{"formula": "AlC2SnTi4", "sg": "P-6m2", "case": "under +2.25% shear between [11-20] and [0001]", "xc": "GGA-PBEsol", "mean distance to the nearest neighbour [Å]": 2.291, "shortest distance from Sn to its first shell of neighbours [Å]": 2.900, "longest distance from Sn to its first shell of neighbours [Å]": 3.090}
{"formula": "Al3GaN4", "sg": "Pm-3m", "case": "+1.5% (001) biaxial strain", "xc": "GW (G0W0 from PBEsol)", "calculated smallest direct gap [eV]": 3.290, "observed": "Al3GaN4 (alloy, P63mc): band gap = 5.2 eV (film, doped, 295 K, photoluminescence)"}
{"formula": "Cr8FeMg3O16", "sg": "Cm", "xc": "r²SCAN", "net magnetic moment [μB per atom]": 0.1}
{"formula": "Cr8O16Rb", "sg": "P-1", "xc": "PBE+U", "largest spin moment on one atom [μB]": 2.500}
{"formula": "Pb3SiGe4", "sg": "P-43m", "xc": "PET-MAD-S 1.6 (machine-learned potential)", "lowest optical phonon at the zone centre (negative if imaginary) [cm⁻¹]": 35.41}
{"formula": "AgAs2CaCo", "sg": "I-4m2", "case": "-1% (001) biaxial strain", "xc": "SevenNet-l3i5 (machine-learned potential)", "volume [Å³ per atom]": 19}
{"formula": "KLiO6Ta2", "sg": "Cmmm", "xc": "SevenNet-0 (machine-learned potential)", "remark": "without LO-TO splitting", "highest zone-center phonon frequency [cm⁻¹]": 894}
{"formula": "Si3Ge2Sn", "sg": "P3m1", "case": "+1% biaxial strain in the (0001) plane", "xc": "GFN1-xTB (tight binding)", "volume [Å³ per atom]": 25}
{"formula": "1T-tin(IV) selenide", "case": "+1.5% strain along [11-20], no Poisson relaxation", "xc": "PBE+D3(BJ)", "energy relative to the unstrained cell [meV/atom]": 1.753, "uniaxial stress, positive in tension [GPa]": 1.460}
{"formula": "BBe2F2KO3", "sg": "R-3c", "xc": "HSE", "calculated band gap [eV]": 8.1, "observed": "BBe2F2KO3 (R32): optical gap = 9.7 eV (7 K, lowest)"}
{"formula": "Mo2SSe3Te4W2", "case": "isolated sheet, +1% in-plane biaxial strain", "xc": "GGA-PBE", "remark": "doubtful", "electron affinity [eV]": 4.3}
{"formula": "GeSi2", "sg": "C2/m", "xc": "HSE", "calculated band gap [eV]": 1.1}
{"formula": "AuCu7O4", "sg": "P2/m", "xc": "r²SCAN", "density [g/cm³]": 7.271, "mean distance to the nearest neighbour [Å]": 1.862, "lattice constant a [Å]": 4.301, "lattice constant b [Å]": 5.979, "lattice constant c [Å]": 6.272, "β of the conventional cell [°]": 91.92}
{"formula": "germanium monoselenide", "case": "isolated sheet", "xc": "GGA-PBEsol", "lattice constant a [Å]": 3.943, "lattice constant b [Å]": 4.066, "mean distance to the nearest neighbour [Å]": 2.503, "height between the outermost atoms [Å]": 2.645}
{"formula": "Ca2Sc2CAs2", "sg": "P-6m2", "case": "+1.2% uniaxial strain along [0001]", "xc": "GGA-PBEsol", "volume [Å³ per atom]": 23}
{"formula": "BLaPd3", "sg": "Pm-3m", "xc": "LAK", "calculated band gap [eV]": 0.0}